According to DFT-r2SCAN, AgAl in Pm$\bar{3}$m (remark: doubtful) has an average DOS within approximately ±0.4 eV of the Fermi level of 0.432 states/eV per atom.

At the DFT-PBEsol level, a Hf$_4$IrAu(1 1 0) slab in P4/mmm (4.6 Å thick film) shows a workfunction of 4.04 eV.

According to DFT-HSE06, a MgYAl(10$\bar{1}$0) slab in P6$_3$/mmc (8.7 Å thick film) has a calculated E$_{gap}$ of 0.00 eV.

At the DFT-r2SCAN level, KScSe$_2$ in R3m shows a calculated E$_{gap}$ of 1.82 eV.

According to TASK, Li$_3$PO$_4$ in I$\bar{4}$2m (remark: doubtful) has a direction-averaged hole mass m$_h$ (harmonic mean) of 7.287 mₑ.

At the DFT (LDA) level, a substitutional N impurity at the O site in a sheet of H$_2$P$_2$ZrO$_6$ (1/18 substitution) (remark: doubtful) shows a conduction band minimum below the vacuum level of 5.76 eV.

According to DFT-PBEsol, Pt$_5$PdZn$_4$ in P4/mmm has a bulk modulus B of 211 GPa.

At the optB88-vdW level, CuIn4AlSe8 in P-42m shows a polycrystalline shear modulus in the Voigt-Reuss-Hill approximation of 16.40 GPa, a Hill-averaged Young's modulus of 42.27 GPa, an elastic constant C$_{11}$ of 46.84 GPa, an elastic constant C$_{12}$ of 25.77 GPa and an elastic constant C$_{13}$ of 27.25 GPa.

According to DFT-r2SCAN, Bi substituting for Si in Ag2CdSiS4 in Pmn21 (1 in 4) has a cell spin magnetic moment of 1 μ_B and a maximum atom-resolved spin moment of 0.184 μ_B.

At the DFT (LDA) level, YZnGa$_3$ in I4mm (remark: doubtful: it includes the strain energy of another functional's geometry) shows a formation energy from the elements of -0.44 eV/atom.

At the DFT-HSE06 level, a substitutional Ag impurity at the Zn site (next to 2 Ge and 1 Zn) in La$_2$Zn$_3$Ge in Pmm2 (1/12 substitution) shows a substitution energy E$_{sub}$ of 0.27 eV.

According to rVV10, Mn2NiO8 in P-3 has a lowest zone-center optical phonon frequency (negative if imaginary) of 90.66 cm⁻¹.

According to DFT-PBEsol, Sc$_6$RhAs$_2$ in P$\bar{6}$2m has a lowest zone-center optical phonon frequency (negative if imaginary) of 62.00 cm⁻¹.

According to DFT-HSE06, a neutral As monovacancy (site 1 of 2) in ordered GaP$_{0.5}$As$_{0.5}$ in Pmc2$_1$ (32-atom simulation cell) has a calculated widest band gap in the vicinity of the Fermi level of 0.496 eV. When undoped GaP0.5As0.5 (alloy, F-43m) is measured, the band gap is 2.05 eV.

According to DFT-HSE06, a Ca$_7$Pd$_2$Au$_2$(0 1 0) slab in Imm2 (15.2 Å thick film) has a calculated E$_{gap}$ of 0.00 eV.

According to SevenNet-l3i5 (machine-learned potential), a substitutional Pb impurity at the Nb site in NbTe$_4$ in C2/c (1/6 substitution) has a substitution energy E$_{sub}$ of 1.36 eV.

According to PET-OMat-S (machine-learned potential), IrNi$_5$Zn$_6$ in Cmmm has a lowest zone-center optical phonon frequency (negative if imaginary) of 55.49 cm⁻¹.

According to HSE03, a SrAs$_2$O$_6$(10$\bar{1}$1) slab in P6$_3$/mcm (3.9 Å thick film) has a calculated minimum direct band gap of 5.151 eV.

According to PET-MAD-S 1.6 (machine-learned potential), Na$_4$MoN$_2$O$_2$ in P$\bar{1}$ has a cell volume per atom of 14.9 Å³/atom.

According to PBEsol+DMFT, a neutral Cd vacancy in Cd4FeOSe4 in I-4 (30-atom cell) has a long-time d-shell moment in the paramagnet (maximum over sites) of 3.452 μ_B and a maximum equal-time d-shell moment of 3.523 μ_B.

According to DFT (LDA), an YRhPO(1 0 0) slab in P4/nmm (7.8 Å thick film) (remark: doubtful: it includes the strain energy of another functional's geometry) has an E$_{surf}$ of 1.45 J/m2.

At the optB88-vdW level, neutral Pt on the Ge site (9-fold site) in Ca$_2$PtGe$_2$ in C2/m (30-atom simulation cell, with respect to the elemental phases) (remark: doubtful: it includes the strain energy of another functional's geometry) shows a formation energy E$_f$ of -0.10 eV.

At the DFT-HSE06 level, K$_2$PtI$_6$ in P4/mnc shows a calculated widest band gap in the vicinity of the Fermi level of 1.512 eV and a calculated energy of the lowest unoccupied state relative to the highest occupied state of 1.512 eV. Measurements on it find an optical gap of 1.36 eV (powder).

According to DFT (LDA), Mn substituting for Hg in Cu2HgSiS4 in Pmn21 (1 in 4) has a cell spin magnetic moment of 4.999 μ_B and a maximum atom-resolved spin moment of 4.100 μ_B.

According to optB88-vdW, the (100) surface of HfAuN in I4/mmm (5.8 Å film) (remark: doubtful: it includes the strain energy of another functional's geometry) has an E$_{surf}$ of 1.68 J/m2.

At the DFT-PBEsol level, InGa$_3$P$_3$Sb in Cm shows a cell volume per atom of 23.4 Å³/atom.

According to r2SCAN+SOC, the (110) surface of Sc3Zr in P4/mmm (4.5 Å film) has a calculated E$_{gap}$ of 0.00 eV.

At the DFT (LDA) level, Al$_5$AsSe$_4$ in Immm shows an average DOS within approximately ±0.4 eV of the Fermi level of 0.331 states/eV per atom.

According to DFT-PBEsol, Ca$_5$Bi$_3$O in Fmmm has a unit cell dimension a of 11.70 Å, a lattice constant b of 11.77 Å and a lattice constant c of 14.47 Å.

According to DFT-PBEsol, Mn$_3$FeBC$_3$ in Pm has a formation energy from the elements of 0.00 eV/atom.

At the SOGGA level, a substitutional Pt impurity at the Co site (14-fold site) in Co$_5$Al$_6$ in C2/m (1/15 substitution) shows a substitution energy E$_{sub}$ of -0.66 eV.

According to DFT-r2SCAN, Ag2DyIn in Fm-3m, No. 225 has a formation energy from the elements of -0.29 eV/atom.